PBE0 predicts that ordered In0.4Ga0.6P0.8Sb0.2 [#160] (+1.6% biaxial strain in the (0001) plane) has a theoretical E_gap of 0.9 eV.

DFT (r2SCAN) gives K2NiF4-type Ba2ZrO4 (at 3 GPa) a theoretical E_gap of 3.6 eV.

SG4 gives TaNb2Pt3 [#123] a theoretical E_gap of 0.0 eV.

Experiment gives unstrained SiO2 (phase not stated) a band gap of 9.0 eV (indirect). DFT (r2SCAN) gives SiO2 [C2221] (+4.5% uniaxial strain along [001]) (remark: doubtful: the cell's symmetry or starting geometry may have kept it from a lower structure) a theoretical E_gap of 6.2 eV.

Measurements on Ba2IrO4 (I4/mmm) find a band gap of 0.11 eV (film, 295 K, optical absorption edge). DFT (LDA) gives Ba2IrO4 [#139] (-1% biaxial strain in the (110) plane) a theoretical E_gap of 0.0 eV.

N12 gives GaAl2N2Sb [#4] (on the lattice of GaAl2N2As) a theoretical E_gap of 0.6 eV.

rMS-RPBEl predicts that InBP2 [#160] (+2.4% uniaxial strain along [1-100], other dimensions held) has a theoretical E_gap of 0.3 eV.

M05-2X gives CsRbK2ZnSb2 [R3m] a theoretical E_gap of 3.1 eV.

SCAN gives NaLuO2 [#194] (at 4 GPa) a theoretical E_gap of 4.3 eV.

DFT (PBEsol) gives SrGeBr6 [Fm-3m] a theoretical E_gap of 0.2 eV.

GW (G₀W₀@HSE06) predicts that Cs2AgIrCl6 [#164] has a theoretical E_gap of 4.7 eV.

DFT (PBEsol) gives SrCd2O3 [#71] (remark: doubtful: the gap is so narrow that the bands may be crossed or inverted) a theoretical E_gap of 0.1 eV.

HSEsol gives CrP (chromium(III) phosphide) [#109] (on the lattice of VP) a theoretical E_gap of 0.0 eV.

optPBE-vdW gives Ti3Cu2 [#139] a theoretical E_gap of 0.0 eV.

DD-r2SCANH predicts that LuTaO4 (lutetium orthotantalate) [#119] has a theoretical E_gap of 5.1 eV.

AM05 gives SrSbPO6 [#149] a theoretical E_gap of 3.4 eV.

HSEsol gives PbGeSe2 [#129] a theoretical E_gap of 0.5 eV.

HSEsol+SOC predicts that ordered Hf0.5Ti0.5B2 [#191] (2 + 2 superlattice) has a theoretical E_gap of 0.0 eV.

When unstrained Sr3V2O8 (rhombohedral, R-3m) is measured, the optical gap is 3.85 eV (fundamental absorption boundary, optical absorption). LC-ωPBE gives Sr3V2O8 [R-3m] (-3% biaxial strain in the (10-10) plane) a theoretical E_gap of 10.8 eV.

HSEsol gives ZrPdNiGa [#216] a theoretical E_gap of 0.0 eV.

hybrid DFT (HSE06) gives SrMg4 [#87] a theoretical E_gap of 0.0 eV.

In the lab, Zr3Sn (Pm-3n) shows a band gap of 0 eV (A15, a metal, no gap). HSE12 gives A15 Zr3Sn [#223] a theoretical E_gap of 0.0 eV.

AM05 gives LaAgMo2O8 (silver lanthanum double molybdate) [#82] (at 20 GPa) a theoretical E_gap of 1.9 eV.

OFR2 predicts that ordered HgS0.5Se0.25Te0.25 [#121] has a theoretical E_gap of 0.0 eV.

When GeSe (Pnma) is measured, the band gap is 1.08 eV (powder, optical reflectance). HSEsol gives GeSe [P-1] a theoretical E_gap of 0.0 eV.

Experimentally, V3Au (Pm-3n) has a band gap of 0 eV (A15, a metal, no gap). OFR2 gives A15 V3Au [Pm-3n] a theoretical E_gap of 0.0 eV.

DFT (r2SCAN) gives Zn5NiO6 [#12] (+4.5% shear strain between [100] and [010]) a theoretical E_gap of 1.3 eV.

hybrid DFT (HSE06) gives ScMg2 [#63] a theoretical E_gap of 0.0 eV.

r2SCAN-L gives ordered Cd0.5Hg0.5S [#115] (at 4 GPa) a theoretical E_gap of 0.5 eV.

QSGW gives ordered MgSe0.5Te0.5 [#156] (-1% biaxial strain in the (0001) plane) a theoretical E_gap of 3.7 eV.

In the lab, unstrained SiC (3C, F-43m) shows a band gap of 2.36 eV (300 K). GFN1-xTB (tight binding) gives 3C-carborundum (+1.5% shear strain between [110] and [001]) a theoretical E_gap of 1.9 eV.

hybrid DFT (HSE06) predicts that B2AsSb [#160] (on the lattice of B2PSb) has a theoretical E_gap of 1.1 eV.